DFT results

Crystal; Space group; Case; Method; Remark; Result; observed
VSnSe4; #164; +2% axial strain along [11-20] at fixed cross-section; PBE+D3(BJ); -; net magnetization 0.19 Bohr magnetons per atom; -
Cd3Mg2S4Se; #160; -; DFT-PBE; -; formation energy per atom -0.92 eV per atom; -
PtNiGeSi; #4; (100) in-plane biaxial strain of +3%; DFT-r2SCAN; doubtful: it includes the strain energy of another functional's geometry; strain-induced change in total energy 3.436 meV/atom; -
GaB3N3P; #25; -; PBE0@PBE; -; calculated bandgap energy 3.29 eV; -
SnOS; #198; -; DFT-PBE; -; bulk modulus K 89 GPa; -
ordered Si0.5Ge0.5; #166; -; DFT-PBE; -; cell volume per atom 22.0 A^3/atom; -
TaMo6; #69; -; DFT-PBE; -; distance from Mo to its farthest first-shell neighbor 3.231 Å; -
t-tellurium; -; -; DFT-PBE; -; cell volume per atom 35.0 A^3/atom; volume = 33.77 Å³/atom (diffraction)
ordered Hf0.5Ti0.5O2; #119; -2.4% (001) biaxial strain, out-of-plane dimension fixed; revPBE; -; "strain-induced change in total energy 22.75 meV/atom; average in-plane normal stress (+ tensile, − compressive) -11.74 GPa"; -
CuAu-I-type MnPd; -; -; DFT-PBEsol; "not the ground state; doubtful"; electronic DOS in a window of about ±0.2 eV centered on the Fermi energy 0.421 states/eV per atom; -
GeSi2N4; #6; (100) in-plane biaxial strain of -0.5%; PET-OMat-S (machine-learned potential); -; "strain-induced change in total energy 0.734 meV/atom; average in-plane normal stress (+ tensile, − compressive) -2.069 GPa"; -
cubic germanium(II) selenide; -; -; LDA+SOC; -; cell volume per atom 21.1 A^3/atom; GeSe (Pnma): volume = 22.57 Å³/atom (diffraction)
CoNiTi2O6; R3; +2.4% uniaxial strain along [0001]; DFT-PBEsol; not the ground state; "maximum local spin moment 2.389 μB; strain-induced change in total energy 3.475 meV/atom; uniaxial stress (tension positive) 4.752 GPa"; -
Cu3Zn5O8; Amm2; -; DFT (LDA); -; formation energy per atom -1.29 eV per atom; -
ZrSnSe2Te2; -; isolated sheet; rev-vdW-DF2; doubtful; WF 5.33 eV; -
Sb2RhCoO6; #99; -; DFT-PBE; -; calculated bandgap energy 0.00 eV; -
Y3TaO7; Cmcm; -; MACE-MPA-0 (machine-learned potential); -; relative energy E_rel (reference: C2221 structure) 4.08 meV/atom; -
antimonic oxide (Sb2O5); #14; -; DFT-r2SCAN; -; average electron effective mass 0.25 mₑ; -
SnO; P63mc; -; rev-vdW-DF2; -; formation energy per atom -1.03 eV per atom; SnO (P4/nmm): formation enthalpy = -68.4 kcal/mol, or -1.48 eV/atom (single crystal, 298 K)
Cr4CN3; Pmmm; -; DFT-PBEsol; -; "ρ 6.534 g/cm^3; ⟨d_NN⟩ 2.001 Å; lattice parameter along the a axis 2.870 Å; cell length b 4.033 Å; cell parameter along the c axis 5.752 Å; average distance from the Cr site to its 6 nearest neighbors 2.027 Å"; -
HfZr2TiN4; #74; ordered, space group Imma, 46% unlike pairs; DFT-r2SCAN; -; electronic DOS in a window of about ±0.4 eV centered on the Fermi energy 0.358 states/eV per atom; -
thallium monofluoride (TlF); #221; -; vdW-DF-cx; -; cell volume per atom 18.5 A^3/atom; TlF (Pma2): volume = 21.63 Å³/atom (diffraction)
Y2AlP3; P-6m2; -; WC; -; electronic DOS in a window of about ±0.2 eV centered on the Fermi energy 0.203 states/eV per atom; -
AlBN2; P3m1; -; DFT-PBE; -; min. optical phonon freq. at Γ (imag. as negative) 308.3 1/cm; -
Mn3PtZn4; #65; AFM stacking of FM (100) layers; DFT-PBEsol; -; calculated bandgap energy 0.00 eV; -
Cd2Zn2S3Se; #156; -; DFT-PBEsol; -; "elastic constant C13 44.27 GPa; elastic constant C33 117.8 GPa; elastic constant C44 18.88 GPa; Poisson's ratio (Voigt–Reuss–Hill average) 0.344; aggregate compressional wave velocity V_P 4.424 km/s; transverse elastic wave velocity in the polycrystal 2.156 km/s"; -
InGaScN3; #107; -; HSE03; -; calculated bandgap energy 0.99 eV; -
AgCuIn; #8; (001) in-plane biaxial strain of +1%; DFT-PBEsol; -; cell volume per atom 16.5 A^3/atom; -
NaLiTa2O6; #155; uniaxial [1-100] strain of +3%; PET-OMat-S (machine-learned potential); -; cell volume per atom 11.8 A^3/atom; -
Pb2CuTeO6; I4/m; +2% biaxial strain in the (001) plane; DFT (LDA); -; maximum local spin moment 0.000 μB; -
KSrAl7Ge; #99; -; PET-OMat-S (machine-learned potential); -; formation energy per atom -0.13 eV per atom; -
MnFe2Pt2Co7; Pmm2; -; DFT-PBEsol; doubtful: it includes the strain energy of another functional's geometry; formation energy per atom -0.01 eV per atom; -